Calculations on HfSiO4 (space group P2) with DFT-PBE yield an electron effective mass m* of 0.59 mₑ.

With DFT (LDA), we obtain for In2Li2SSe3 (space group C2, no. 5) a volume per atom of 24.0 Å³ per atom.

Calculations on Pb4Ge3Sn (space group R3m, no. 160) with PET-MAD-S 1.6 (machine-learned potential) yield a c44 of 14.16 GPa, a Poisson's ratio (Voigt–Reuss–Hill average) of 0.329, an isotropic aggregate V_P of 2.995 km s⁻¹, a transverse elastic wave velocity in the polycrystal of 1.513 km s⁻¹ and a Debye temperature from elastic constants of 156.3 K.

Calculations on TiBr4 (space group C2/c) (+2.4% biaxial strain in the (001) plane) with DFT-HSE06 yield a calculated band gap of 2.79 eV.

Calculations on Nb8C3N5 (space group Pmmm) (+1% biaxial strain in the (001) plane) with PET-MAD-S 1.6 (machine-learned potential) yield an E(ε) − E(0) of 2.825 meV atom⁻¹ and a mean biaxial stress (tension positive) of 3.965 GPa.

Calculations on Al3Ga2InSb6 (space group P31m, no. 157) with PET-MAD-S 1.6 (machine-learned potential) yield a volume per atom of 30.1 Å³ per atom.

With DFT-PBEsol, we obtain for In2SrP2 (space group P6_3/mmc, no. 194) (remark: doubtful: the gap is so narrow that the bands may be inverted) a directional harmonic mean hole mass ⟨1/m_h*⟩⁻¹ of 0.080 mₑ.

With WC, we obtain for Mg5Pb (space group R32) (remark: doubtful) a near-Fermi-level density of states (DOS, window half-width ≈ 0.2 eV) of 0.476 states/eV per atom.

With SevenNet-0 (machine-learned potential), we obtain for BiHfBaNaO6 (space group P4_2/mmc, no. 131) a formation energy of -2.26 eV/atom.

Calculations on a free-standing 2D crystal of HfSe2 with HSEsol yield a calculated E_g (direct) of 2.235 eV.

Calculations on epsilon-Ni3N (-1% biaxial strain in the (0001) plane) with DFT-PBE yield a volume per atom of 9.8 Å³ per atom.

With DFT-r2SCAN, we obtain for Ti8CN7 (space group Cmmm, no. 65) (+1% biaxial strain in the (001) plane) a volume per atom of 9.8 Å³ per atom.

With DFT-PBEsol, we obtain for Cr3Li2TeO8 (space group R-3m, no. 166) (+1.5% biaxial strain in the (10-10) plane) a largest local magnetic moment (spin contribution) of 2.674 μ_B, an E(ε) − E(0) of 3.404 meV atom⁻¹ and a mean biaxial stress (tension positive) of 3.614 GPa.

Calculations on Sr3MgPtO6 (space group R-3c) (+0.8% uniaxial strain along [1-100]) with PET-MAD-S 1.6 (machine-learned potential) yield an E(ε) − E(0) of 0.424 meV atom⁻¹ and a uniaxial tensile stress (negative in compression) of 1.272 GPa.

With DFT-PBE, we obtain for NiMnY2O6 (space group P-6m2, no. 187) a magnetic moment of 0.38 μB/atom. In the lab, NiMnY2O6 (P21/c) shows a saturation moment per atom of 0.497 μB (polycrystal, 5 K, magnetization up to 5 T).

Calculations on face-centered cubic Co with DFT-PBEsol yield a volume per atom of 10.4 Å³ per atom. Experiment gives Co (Fm-3m) a volume of 11.13 Å³/atom (291 K, diffraction).

Calculations on GaInS2 (space group P4/mmm, no. 123) with DFT-r2SCAN yield a bulk modulus B of 69 GPa.

Calculations on α-Bi (+0.75% biaxial strain in the (0001) plane) with DFT-PBEsol (remark: doubtful: the k-mesh, or the interpolation on it, may be too coarse) yield a near-Fermi-level density of states (DOS, window half-width ≈ 0.2 eV) of 0.045 states/eV per atom.

Calculations on a free-standing 2D crystal of Sb2S3 with DFT-PBEsol yield a lattice constant a of 3.863 Å, an avg. NN distance r_NN of 2.695 Å, a vertical distance between the top and bottom atoms of 6.465 Å, a shortest bond length from Sb to its first coordination sphere of 2.653 Å and a maximum first-shell Sb–neighbour separation r_max of 2.863 Å.

Calculations on VCuI2F (space group P2/m) (on the lattice of VCuBr2F) with DFT-r2SCAN yield an avg. NN distance r_NN of 2.382 Å and a mean distance d_avg of the 4 nearest atoms from the I site of 2.674 Å.

Calculations on Ir3PdSiGe3 (space group Pm, no. 6) with DFT (LDA) yield a near-Fermi-level density of states (DOS, window half-width ≈ 0.2 eV) of 0.293 states/eV per atom.

Calculations on Mo5WN6 (space group C2/m, no. 12) (+3% uniaxial strain along [001]) with DFT-r2SCAN yield a near-Fermi-level density of states (DOS, window half-width ≈ 0.4 eV) of 0.485 states/eV per atom, an E(ε) − E(0) of 18.02 meV atom⁻¹ and a uniaxial tensile stress (negative in compression) of 19.34 GPa.

With DFT-PBE, we obtain for Cu3Au-type Nb3Si a volume per atom of 17.0 Å³ per atom. When it is measured, the volume is 18.79 Å³/atom (diffraction).

Calculations on Ag2S (space group Fm-3m, no. 225) with DFT-PBEsol yield a volume per atom of 18.9 Å³ per atom. In experiments on Ag2S (P21/c), the volume is 18.93 Å³/atom (diffraction).

Calculations on AlInO3 (space group R3m, no. 160) with DFT (LDA) yield an electron effective mass m* of 0.25 mₑ.

With GLLB-SC, we obtain for SnSi3Se8 (space group P-4, no. 81) a calculated band gap of 2.83 eV.

With DFT-PBEsol, we obtain for zinc blende CdTe (at 2 GPa) a calculated band gap of 0.78 eV. In experiments on CdTe (F-43m) at ambient pressure, the band gap is 1.51 eV (single crystal, 300 K, optical absorption).

With MACE-MPA-0 (machine-learned potential), we obtain for SnPb3C4 (space group P3m1) an arithmetic mean of the Voigt and Reuss shear moduli of 41.71 GPa, a VRH Young's modulus of 107.9 GPa, a c11 of 145.2 GPa, a c12 of 71.60 GPa, a c13 of 40.92 GPa and a c33 of 187.6 GPa.

Calculations on CoAuSn4 (space group C2/m) with DFT (LDA) yield a magnetic moment of 0.07 μB/atom.

Calculations on ZnNiGe2 (space group P-3m1, no. 164) (on the lattice of NiZnSn2) with DFT-PBEsol yield a D(E_F) of 0.474 states/eV per atom and an avg. Fermi velocity v_F of 6.647 10⁵ m/s.

With DFT-PBEsol, we obtain for Al2GaInN4 (space group Pm, no. 6) (+0.75% uniaxial strain along [100]) a lattice constant a of 5.292 Å, a unit cell dimension b of 3.214 Å, a c-axis lattice parameter of 5.606 Å, a crystal density of 5.129 g/cm^3, an avg. NN distance r_NN of 1.930 Å and a shortest bond length from N to its first coordination sphere of 1.869 Å.

Calculations on IrNa4O4 (space group I4/m, no. 87) (-3.6% uniaxial strain along [110], other dimensions held) with SevenNet-0 (machine-learned potential) yield an E(ε) − E(0) of 2.785 meV atom⁻¹ and a uniaxial tensile stress (negative in compression) of -1.877 GPa.